{"formula": "stishovite (SiO2)", "sg": "P42/mnm", "xc": "r²SCAN+D4", "remark": "doubtful: it includes the strain energy of another functional's geometry", "heat of formation [eV atom⁻¹]": -2.98, "lab value": "formation enthalpy -874.4 kJ/mol (stishovite, 298 K)"}
{"formula": "monoclinic MoSTe", "sg": "#8", "case": "Bi substituting for Mo (next to 1 S and 5 Te), doped with 12.5% bismuth", "xc": "r²SCAN+D3(BJ)", "computed ε(lowest unoccupied) − ε(highest occupied) [eV]": 0.000}
{"formula": "S3Sb4Te3", "case": "I substituting for Te (site 1 of 3) in a sheet, 1 of 6 replaced", "xc": "r²SCAN+D4", "remark": "doubtful: it includes the strain energy of another functional's geometry", "energy of substitution [eV]": 0.27}
{"formula": "orthorhombic MgSiN2", "sg": "Pna21", "case": "(010) surface, 16.2 Å film", "xc": "HSE06@PBE", "computed minimum direct band gap [eV]": 4.493, "lab value": "MgSiN2 (Pna21): smallest direct gap 6.35 eV (film, optical transmittance)"}
{"formula": "monoclinic AuCa6Mg", "sg": "#12", "case": "(100) face, film thickness 11.8 Å", "xc": "PBE", "surface formation energy [J m-2]": 0.40}
{"formula": "orthorhombic HfSi2Ti", "sg": "#26", "case": "(010) face, film thickness 15.3 Å", "xc": "PBEsol", "surface formation energy [J m-2]": 2.62}
{"formula": "monoclinic Bi3SbTe6", "sg": "#6", "case": "2D form, number of layers: 1", "xc": "HSE06@PBE", "computed energy band gap [eV]": 1.30}
{"formula": "α-Sn", "sg": "Fd-3m", "case": "(311) surface, 10.0 Å film, hydrogen-capped", "xc": "PBEsol+D3(BJ)", "remark": "doubtful: it includes the strain energy of another functional's geometry", "surface formation energy with respect to the bulk and H2 molecules [J m-2]": 0.685}